Simulation summary

Tl3AsSe3 [R3m], on the r2SCAN+rVV10 structure
functional: QSGW
calculated Eg: 1.60 eV
observed: band gap = 1.3 eV

Sr2ZnSn2OS6 [P-421m]
functional: BLYP
calculated Eg: 1.69 eV
observed: band gap = 3.52 eV

KAg2SbS3 [P-1], on the r2SCAN structure
functional: HSE06
calculated Eg: 2.60 eV

rock-salt NaF [Fm-3m]
functional: r²SCAN+D4
calculated Eg: 7.31 eV
observed: band gap = 11.5 eV (approximate value)

TlBiS2 [R-3m], on the r2SCAN+rVV10 structure
functional: r²SCANh
calculated Eg: 1.00 eV
observed: band gap = 0.4 eV

orthorhombic SrHfO3 [Pnma], r2SCAN-optimized structure
functional: PBE0
calculated Eg: 6.61 eV
observed: SrHfO3 (Pnma): band gap = 6.1 eV (film, spectroscopic ellipsometry)

monoclinic In2 Li2 Se6 Si1 [Cc], structure from r2SCAN with the rVV10 vdW correction
functional: LC-ωPBE
calculated Eg: 7.11 eV
observed: optical gap = 2.54 eV (at an unstated temperature)

(NH4)6Sb4(SO4)3F12 [P3]
functional: HSEsol
calculated Eg: 5.47 eV

cubic N2 O6 Sr1 [Pa-3]
functional: r²SCAN0
calculated Eg: 7.19 eV

orthorhombic Au1 Cd1 Cs1 S2 [Cmme], structure from r2SCAN with the rVV10 vdW correction
functional: G0W0 from r²SCAN, plus r²SCAN's shift by spin-orbit coupling
calculated Eg: 3.53 eV
observed: Au1 Cd1 Cs1 S2 (orthorhombic): band gap = 3.06 eV

YPtSb [F-43m]
functional: HSE06
calculated Eg: 0.87 eV
observed: band gap = 0.16 eV (high-temperature resistivity)

Ca3Cr2Si3O12 [Ia-3d]
functional: rVV10
calculated Eg: 2.34 eV

orthorhombic Bi2 I4 O13 [P2_12_12_1]
functional: MS2
calculated Eg: 3.37 eV

ilmenite NaBiO3 [R-3]
functional: PBE0
calculated Eg: 3.51 eV
observed: band gap = 2.6 eV

monoclinic H2 O7 Ti3 [C2/m], structure from r2SCAN with the rVV10 vdW correction
functional: DD-r²SCANH
calculated Eg: 5.71 eV
observed: H2 O7 Ti3 (layered trititanate, C2/m): band gap = 3.65 eV (nanostructure, UV-vis diffuse reflectance)

MnPSe3 [R-3]
functional: r²SCAN0
calculated Eg: 3.64 eV
observed: band gap = 2.29 eV (295 K, optical transmission)

rock-salt BaO, r2SCAN-optimized structure
functional: mTASK
calculated Eg: 3.85 eV
observed: band gap = 3.98 eV (NaCl structure, 2 K, direct, at X)

orthorhombic SrPbO3 [Pnma]
functional: AM05
calculated Eg: 0.88 eV
observed: band gap = 1.76 eV (optical)

half-Heusler TiNiSb
functional: vdW-DF-cx
calculated Eg: 0.00 eV

K2ReH9 [P-62m], on the r2SCAN structure
functional: HISS
calculated Eg: 6.97 eV

TlCr5Se8 [C2/m], on the r2SCAN structure
functional: LC-ωPBE
calculated Eg: 4.88 eV

zircon-type ErVO4
functional: HSE06+D3
remark: 4f levels left out
calculated Eg: 4.60 eV

chalcopyrite CuAlS2 [I-42d]
functional: r²SCAN-L
calculated Eg: 2.06 eV
observed: band gap = 3.5 eV (optical absorption and thermoreflectance)

monoclinic Ge1 P4 Rb4 S12 [C2/c], structure from r2SCAN with the rVV10 vdW correction
functional: DD-RSH-CAM with spin-orbit coupling
calculated Eg: 4.27 eV
observed: Ge1 P4 Rb4 S12 (monoclinic): band gap = 3.0 eV